With PET-OMAD-S (machine-learned potential), we obtain for Ag2TiZn (Fm-3m) a shear modulus (Hill average) of 32.49 GPa, a Young's modulus (Hill average) of 89.30 GPa, an elastic constant C11 of 129.6 GPa, an elastic constant C12 of 112.8 GPa, an elastic constant C44 of 72.79 GPa and a Poisson's ratio (Hill average) of 0.374.
With rVV10, we obtain for BaSnO2 (P4mm) a shear modulus (Hill average) of 18.67 GPa, a Young's modulus (Hill average) of 50.12 GPa, an elastic constant C11 of 87.60 GPa, an elastic constant C12 of 83.19 GPa and an elastic constant C13 of 43.09 GPa.
Calculations on In5Sc3N8 (Cmm2) with PET-MAD-S 1.6 (machine-learned potential) yield a shear modulus (Hill average) of 51.17 GPa and a Young's modulus (Hill average) of 136.4 GPa.
Calculations on wurtzite indium(III) nitride with PET-OMAD-S (machine-learned potential) yield a shear modulus (Hill average) of 48.49 GPa, a Young's modulus (Hill average) of 129.3 GPa, an elastic constant C11 of 198.3 GPa, an elastic constant C12 of 102.5 GPa, an elastic constant C13 of 86.65 GPa and an elastic constant C33 of 214.1 GPa. When it is measured, the C12 is 104 GPa (298 K). When InN (P63mc) is measured, the C11 is 225 GPa (film, grazing-incidence inelastic x-ray scattering), the C13 is 108 GPa (film, grazing-incidence inelastic x-ray scattering) and the C33 is 265 GPa (film, grazing-incidence inelastic x-ray scattering).
Calculations on LuAgPF (R3m) with PET-MAD-S 1.6+D3(BJ) (machine-learned potential) yield a shear modulus (Hill average) of 39.86 GPa, a Young's modulus (Hill average) of 105.0 GPa, an elastic constant C11 of 160.1 GPa, an elastic constant C12 of 90.29 GPa, an elastic constant C13 of 58.25 GPa and an elastic constant C33 of 136.5 GPa.
Calculations on PbSnO2 (P4mm) with rev-vdW-DF2 yield a shear modulus (Hill average) of 19.98 GPa, a Young's modulus (Hill average) of 50.68 GPa, an elastic constant C11 of 82.77 GPa, an elastic constant C12 of 75.34 GPa and an elastic constant C13 of 17.04 GPa.
Calculations on As2SeTe2 (R-3m) with PET-OMAD-S+D3(BJ) (machine-learned potential) yield a shear modulus (Hill average) of 24.91 GPa, a Young's modulus (Hill average) of 64.83 GPa, an energy relative to the C2/m structure of -84.83 meV/atom and a Poisson's ratio (Hill average) of 0.301.
With MACE-MPA-0 (machine-learned potential), we obtain for Al3Co3WTi (R-3m) a shear modulus (Hill average) of 67.98 GPa, a Young's modulus (Hill average) of 178.6 GPa, an elastic constant C11 of 277.9 GPa, an elastic constant C12 of 104.2 GPa, an elastic constant C13 of 90.86 GPa and an elastic constant C33 of 312.3 GPa.
Calculations on VNiBa2O6 (P4/mmm) with CHGNet 0.3.0 (machine-learned potential) yield a shear modulus (Hill average) of 50.54 GPa, a Young's modulus (Hill average) of 132.8 GPa, an elastic constant C11 of 196.5 GPa, an elastic constant C12 of 109.8 GPa, an elastic constant C13 of 87.97 GPa and an elastic constant C33 of 136.9 GPa.
Calculations on 6H-zinc(II) sulfide (initial structure: P63mc, variant 1) with MACE-MPA-0 (machine-learned potential) yield a shear modulus (Hill average) of 30.90 GPa, a Young's modulus (Hill average) of 80.82 GPa, an elastic constant C11 of 115.1 GPa, an elastic constant C12 of 56.43 GPa, an elastic constant C13 of 38.88 GPa and an elastic constant C33 of 132.0 GPa. In experiments on ZnS (F-43m), the Young's modulus is 74 GPa (polycrystal, standard CVD). In experiments on ZnS (phase not stated), the shear modulus is 33 GPa (ceramic, 293 K, polycrystal average computed from measured single-crystal data).
Calculations on Al3PAsSb (Cm) with PBE+D4 yield a shear modulus (Hill average) of 39.06 GPa, a Young's modulus (Hill average) of 98.71 GPa, a Poisson's ratio (Hill average) of 0.264, a Vickers hardness (empirical estimate) of 5.898 GPa and a longitudinal speed of sound in a polycrystal of 5.822 km/s.
Calculations on half-Heusler TiNiSn (F-43m) with PW91 yield a shear modulus (Hill average) of 66.35 GPa, a Young's modulus (Hill average) of 169.0 GPa, an elastic constant C11 of 218.1 GPa, an elastic constant C12 of 77.77 GPa and an elastic constant C44 of 63.92 GPa. In the lab, it shows a shear modulus of 67.5 GPa (half-Heusler, isotropic polycrystal, printed as c44, RUS) and a Young's modulus of 171.6 GPa (half-Heusler, polycrystal, RUS).
With MACE-MPA-0 (machine-learned potential), we obtain for MgRuO3 (R-3) (remark: doubtful: it relaxed to a cell whose proportions differ from the given one's by over 8%) a shear modulus (Hill average) of 38.56 GPa, a Young's modulus (Hill average) of 105.6 GPa, an elastic constant C11 of 184.4 GPa, an elastic constant C12 of 125.3 GPa, an elastic constant C13 of 104.9 GPa and an elastic constant C33 of 177.6 GPa.
With MACE-MPA-0 (machine-learned potential), we obtain for SnIn2MgO6 (P-6m2) a shear modulus (Hill average) of 29.52 GPa, a Young's modulus (Hill average) of 82.69 GPa, an elastic constant C11 of 195.2 GPa, an elastic constant C12 of 171.9 GPa, an elastic constant C13 of 95.15 GPa and an elastic constant C33 of 166.5 GPa.
Calculations on CuAl2 (P4/mmm) with PET-OMat-S (machine-learned potential) yield a shear modulus (Hill average) of 47.77 GPa, a Young's modulus (Hill average) of 121.5 GPa, an elastic constant C11 of 174.2 GPa, an elastic constant C12 of 25.57 GPa, an elastic constant C13 of 65.18 GPa and an elastic constant C33 of 140.5 GPa. In experiments on CuAl2 (I4/mcm), the shear modulus is 41.4 GPa (4.2 K, ultrasonic pulse-echo). In experiments on CuAl2 (theta phase, I4/mcm), the Young's modulus is 109.9 GPa (4.2 K, pulse-echo-overlap ultrasound).
With MACE-MPA-0 (machine-learned potential), we obtain for CdGeSi2O7 (C2) a shear modulus (Hill average) of 55.82 GPa and a Young's modulus (Hill average) of 149.8 GPa.
With PET-MAD-S 1.6 (machine-learned potential), we obtain for Ga2InN3 (P3m1) a shear modulus (Hill average) of 81.66 GPa, a Young's modulus (Hill average) of 210.7 GPa, an elastic constant C11 of 295.7 GPa, an elastic constant C12 of 105.5 GPa, an elastic constant C13 of 86.67 GPa and an elastic constant C33 of 356.1 GPa.
With LDA, we obtain for KC (I41/acd) a shear modulus (Hill average) of 9.57 GPa, a Young's modulus (Hill average) of 25.59 GPa, an elastic constant C11 of 37.59 GPa, an elastic constant C12 of 21.14 GPa and an elastic constant C13 of 18.47 GPa.
Calculations on W2SeTe3 (P-6m2) (P3m1-ordered, unlike-pair fraction 15%) with PET-OMat-S+D3(BJ) (machine-learned potential) yield a shear modulus (Hill average) of 34.10 GPa, a Young's modulus (Hill average) of 83.33 GPa, a highest zone-centre vibration of the computed cell of 285.4 cm⁻¹, an energy relative to the P3m1 order with 20% unlike pairs of 0.358 meV/atom and a Poisson's ratio (Hill average) of 0.222.
With PET-OMat-S (machine-learned potential), we obtain for VNbTaSi6 (P2) a shear modulus (Hill average) of 126.2 GPa and a Young's modulus (Hill average) of 305.5 GPa.
Calculations on WMoCa2O8 (I-4) with PET-MAD-S 1.6 (machine-learned potential) yield a shear modulus (Hill average) of 38.90 GPa, a Young's modulus (Hill average) of 101.2 GPa, an elastic constant C11 of 149.6 GPa, an elastic constant C12 of 67.16 GPa, an elastic constant C13 of 51.42 GPa and an elastic constant C33 of 130.3 GPa.
Calculations on dipalladium silicide (Fm-3m) with MACE-MPA-0 (machine-learned potential) yield a shear modulus (Hill average) of 44.52 GPa, a Young's modulus (Hill average) of 120.5 GPa, an elastic constant C11 of 203.8 GPa, an elastic constant C12 of 104.1 GPa and an elastic constant C44 of 41.29 GPa.
With SevenNet-0 (machine-learned potential), we obtain for HfZrSi4 (P2/c) a shear modulus (Hill average) of 50.09 GPa, a Young's modulus (Hill average) of 133.2 GPa, a Poisson's ratio (Hill average) of 0.329, a longitudinal speed of sound in a polycrystal of 5.518 km/s, a transverse speed of sound in a polycrystal of 2.783 km/s and an elastic Debye temperature of 366.0 K.
Calculations on Nb2TaHfN4 (C2/m) with PET-OMat-S (machine-learned potential) yield a shear modulus (Hill average) of 111.6 GPa, a Young's modulus (Hill average) of 294.6 GPa, a Poisson's ratio (Hill average) of 0.320, a longitudinal speed of sound in a polycrystal of 6.155 km/s, a transverse speed of sound in a polycrystal of 3.165 km/s and an elastic Debye temperature of 471.6 K.
Calculations on yttrium(III) oxide (Pbcn) with PBEsol yield a shear modulus (Hill average) of 69.60 GPa and a Young's modulus (Hill average) of 181.9 GPa. Experimentally, Y2O3 (bixbyite, Ia-3) has a Young's modulus of 175 GPa. Experimentally, Y2O3 (cubic, Ia-3) has a shear modulus of 66.3 GPa.
With MACE-MPA-0 (machine-learned potential), we obtain for zirconium orthogermanate (Pmc21) a shear modulus (Hill average) of 50.16 GPa, a Young's modulus (Hill average) of 130.9 GPa, a Poisson's ratio (Hill average) of 0.305, a longitudinal speed of sound in a polycrystal of 5.853 km/s, a transverse speed of sound in a polycrystal of 3.101 km/s and an elastic Debye temperature of 449.6 K.
Calculations on zinc-blende boron monophosphide (F-43m) with SevenNet-l3i5 (machine-learned potential) yield a shear modulus (Hill average) of 54.59 GPa, a Young's modulus (Hill average) of 144.7 GPa, an elastic constant C11 of 189.6 GPa, an elastic constant C12 of 112.1 GPa, an elastic constant C44 of 68.66 GPa and a Poisson's ratio (Hill average) of 0.325. As measured, BP (F-43m) has a shear modulus of 136 GPa, a Young's modulus of 362 GPa (polycrystal, nanoindentation), a C11 of 354 GPa (single crystal, picosecond interferometry at room temperature), a C12 of 83 GPa (single crystal, picosecond interferometry at room temperature), a C44 of 160 GPa (293 K) and a Poisson's ratio of 0.19.
With PBE, we obtain for barium orthoplumbate (I4/mmm) (cell parameters taken from Ba2SnO4) a shear modulus (Hill average) of 52.00 GPa, a Young's modulus (Hill average) of 136.5 GPa, an elastic constant C11 of 217.5 GPa, an elastic constant C12 of 60.27 GPa and an elastic constant C13 of 81.39 GPa.
Calculations on GaIn5N6 (P31m) with GFN1-xTB (tight binding) yield a shear modulus (Hill average) of 31.82 GPa, a Young's modulus (Hill average) of 84.30 GPa, an elastic constant C11 of 126.0 GPa, an elastic constant C12 of 58.56 GPa, an elastic constant C13 of 52.43 GPa and an elastic constant C33 of 142.7 GPa.
Calculations on Ga3In2As3P2 (R3m) with PET-OMat-S (machine-learned potential) yield a shear modulus (Hill average) of 34.48 GPa, a Young's modulus (Hill average) of 86.50 GPa, an elastic constant C11 of 110.1 GPa, an elastic constant C12 of 36.19 GPa, an elastic constant C13 of 28.30 GPa and an elastic constant C33 of 122.2 GPa.
Calculations on NaCl-type gallium(III) arsenide with GFN1-xTB (tight binding) yield a shear modulus (Hill average) of 19.91 GPa, a Young's modulus (Hill average) of 54.41 GPa and an energy relative to the wurtzite structure of 209.7 meV/atom. In the lab, GaAs (F-43m) shows a shear modulus of 46.6 GPa and a Young's modulus of 117 GPa.
With PET-OMat-S (machine-learned potential), we obtain for CoNiRu (Imm2) a shear modulus (Hill average) of 119.8 GPa, a Young's modulus (Hill average) of 300.4 GPa, a Poisson's ratio (Hill average) of 0.254, a longitudinal speed of sound in a polycrystal of 5.903 km/s, a transverse speed of sound in a polycrystal of 3.390 km/s and an elastic Debye temperature of 495.0 K.